DFT results

PET-OMat-S (machine-learned potential) run on ZnMn (space group Pm-3m, #221) finished: atomic volume = 14 Å³ per atom; vs measured: volume 14.47 Å³/atom (diffraction)
DFT (PBEsol) run on SnGeO4 (space group Pnc2, #30) finished: atomic volume = 11 Å³ per atom
SevenNet-l3i5 (machine-learned potential) run on TiMoN2 (space group P3m1, #156) finished: atomic volume = 12 Å³ per atom
PET-OMAD-S (machine-learned potential) run on Hf2Zr2N3 (space group R3m, #160), -1.5% biaxial strain in the (10-10) plane finished: atomic volume = 13 Å³ per atom
DFT (PBE) run on Sc2Se3 (space group Pnma, #62), -2% biaxial strain in the (100) plane finished: atomic volume = 21 Å³ per atom
PET-OMAD-S (machine-learned potential) run on GaAlN2 (space group P3m1) finished: atomic volume = 11 Å³ per atom
MACE-MPA-0 (machine-learned potential) run on In3AlP4 (space group Cm) finished: atomic volume = 25 Å³ per atom
DFT (r2SCAN) run on ScInO3 (space group R32) finished: atomic volume = 12 Å³ per atom
WC run on ZnTlGaO4 (space group R3m, #160) finished: atomic volume = 12 Å³ per atom
DFT (PBEsol) run on SnAsGe2 (space group Pmm2, #25) finished: atomic volume = 21 Å³ per atom
Stillinger-Weber (force field) run on HgZnSTe (space group R3m, #160), +1.5% uniaxial strain along [11-20] finished: atomic volume = 26 Å³ per atom
PET-MAD-S 1.6 (machine-learned potential) run on GaAl3N4 (space group Pmm2, #25) finished: atomic volume = 11 Å³ per atom
DFT-LDA run on BN (space group Fmm2, #42) finished: atomic volume = 9 Å³ per atom; vs measured: BN (F-43m): volume 5.91 Å³/atom (diffraction)
DFT (PBEsol) run on MnFeCoNi5 (space group Pmmm, #47) finished: atomic volume = 11 Å³ per atom
DFT (PBEsol) run on Li2BC2 (space group I4/mmm) finished: atomic volume = 9 Å³ per atom
DFT (PBE) run on Zr2NbN3 (space group C2/m) finished: atomic volume = 12 Å³ per atom